monoclinic LiHSe (Cc) | B3PW91 | calculated direct band gap 4.163 eV | median photon energy of the optical transitions 8.378 eV
MgCdAgInS4 (Cm) | HSEsol | calculated direct band gap 1.430 eV | median photon energy of the optical transitions 6.861 eV
Pt8SeS7 (P1), +1.6% uniaxial strain along [010], other dimensions held | HSE06 | calculated direct band gap 1.257 eV | strain energy 3.038 meV per atom | σ_uniaxial (tensile > 0) 3.582 GPa
monoclinic PdTeO₃ (P2₁/m), (001) plane strained biaxially by +1% | rev-vdW-DF2 | calculated direct band gap 0.962 eV
tetragonal AgAlGeS₄ (I4̄), uniaxial [001] strain of +2% | PBEsol | calculated direct band gap 2.180 eV
rhombohedral CB₄Cl₆O (R3m) | TASK | calculated direct band gap 5.278 eV
SnPb5S2Se4 (C2/m) | LDA (remark: doubtful: the gap is so narrow that the bands may be crossed or inverted) | calculated direct band gap 0.102 eV
2H-MoTe₂ (P6₃/mmc), +2.25% [11̄00]/[0001] shear strain | HSE06 | calculated direct band gap 1.395 eV; vs lab value: MoTe2 (P63/mmc): smallest direct gap 1.06 eV (roughly, as the A exciton's energy, at an unstated temperature, by spectroscopic ellipsometry, on exfoliated multilayer flakes)
cubic LaAlO₃ (Pm3̄m), fixed LaGaO₃ cell | r2SCAN | calculated direct band gap 4.046 eV; vs lab value: unstrained LaAlO3 (perovskite, R-3c): band gap 5.6 eV
rhombohedral CGa₄F₆O (R3m), under 1 GPa | DD-r2SCANH+SOC | calculated direct band gap 5.887 eV
rhombohedral MgB₂GeO₆ (R3̄) | HSE06 | calculated direct band gap 6.833 eV | directionally averaged hole effective mass (harmonic mean) 1.398 m0
chalcopyrite CuGaS₂, uniaxial [100] strain of +0.75% | GW (G₀W₀@r2SCAN) | calculated direct band gap 1.664 eV; vs lab value: unstrained CuGaS2 (I-42d): band gap 2.47 eV (295 K, E0(A) transition)
orthorhombic Pb₃HgS₄ (Pmm2) | HSE06 | calculated direct band gap 0.930 eV
Ag2InF5 (Cmcm), -0.5% biaxial strain in the (010) plane | evGW0@r2SCAN | calculated direct band gap 4.375 eV
In2Al4As5Bi (P3m1), -2.25% biaxial strain in the (0001) plane, other dimensions held | HSE06 | calculated direct band gap 0.581 eV | strain energy 13.64 meV per atom | average in-plane stress (σxx + σyy)/2 (tensile > 0) -3.877 GPa
K2AcBiTe4 (P2/m) | HSE06 | calculated direct band gap 2.151 eV